DFT results

Experiment gives Al0.40In0.60N (alloy, P63mc) an optical gap of 2.3 eV (film, 298 K, apparent gap, high residual carrier concentration, optical transmittance). HSE predicts that indium aluminum nitride (In₃Al₂N₅) [#160] has a calculated E_gap of 1.34 eV.
Experiment gives unstrained ZnO (phase not stated) a band gap of 3.37 eV (bulk literature value). AM05 predicts that zinc oxide (ZnO) [#160] (+4.5% strain along the [0001] axis, no transverse cell relaxation) has a calculated E_gap of 0.63 eV.
HSE gives Hg5S2Se2Te [I-4m2] a calculated E_gap of 0.00 eV.
r²SCAN predicts that intermetallic Pt₅Au [#123] (+2.4% biaxial strain parallel to (001)) has a calculated E_gap of 0.00 eV.
HSEsol gives TaIrRhNi [Pmmm] a calculated E_gap of 0.00 eV.
OFR2 predicts that intermetallic Zr₂FeRh [#65] has a calculated E_gap of 0.00 eV.
WC gives CaYIr4 [F-43m] a calculated E_gap of 0.00 eV.
r²SCAN gives intermetallic Pd₂AuZn₃ [#123] (+0.5% biaxial strain parallel to (001)) a calculated E_gap of 0.00 eV.
Measurements on KMgBi (P4/nmm) at ambient pressure find a band gap of 0.02 eV (single crystal, 5.2 K, scanning tunnelling spectroscopy). LDA predicts that intermetallic KMgBi [#129] (at 4 GPa) has a calculated E_gap of 0.90 eV.
HISS gives copper silicide (Cu₅Si) [#189] (-3% strain along the [11-20] axis, no transverse cell relaxation) a calculated E_gap of 0.00 eV.
When unstrained YC2 (I4/mmm) is measured, the band gap is 0 eV (a metal, no gap). WC+SOC predicts that CaC2-type YC₂ (+1% biaxial strain parallel to (001)) has a calculated E_gap of 0.00 eV.
HSE predicts that Sr₃SeO₆ [#148] has a calculated E_gap of 4.72 eV.
HISS+SOC predicts that Hg₄Zn₃Se₂Te₅ [#160] (remark: doubtful: the gap is so narrow that the bands may be crossed or inverted) has a calculated E_gap of 0.13 eV.
mBEEF gives Ba3SrNb2O9 [P-3m1] (+2% uniaxial strain along [11-20]) a calculated E_gap of 3.39 eV.
GGA-PBEsol gives YTeH [#194] a calculated E_gap of 1.56 eV.
HISS gives Ga₇P₂As₄Sb [#160] a calculated E_gap of 0.86 eV.
HSE predicts that Ta3CrMo2Co3Pt3 [P-1] (remark: doubtful: it relaxed to a cell whose proportions differ from the given one's by over 8%) has a calculated E_gap of 0.00 eV.
HSE gives brownmillerite-type Ca₂Al₂O₅ a calculated E_gap of 5.30 eV.
vdW-DF2 gives HfPtSe₂Te₂ [#12] a calculated E_gap of 0.00 eV.
PBE0 gives Ga4BAs5 [R3m] (+0.5% uniaxial strain along [11-20]) a calculated E_gap of 1.27 eV.
AM05 predicts that TiRhPt [Imm2] has a calculated E_gap of 0.00 eV.
HSE gives In4AlSb5 [I-4m2] a calculated E_gap of 0.64 eV.
HSE predicts that gold tin indium antimonide (Au₂SnInSb) [#156] (remark: doubtful: it relaxed to a cell whose proportions differ from the given one's by over 8%) has a calculated E_gap of 0.00 eV.
GGA-PBEsol gives Al3PAs2 [I-4m2] (-2% biaxial strain in the (001) plane) a calculated E_gap of 1.15 eV.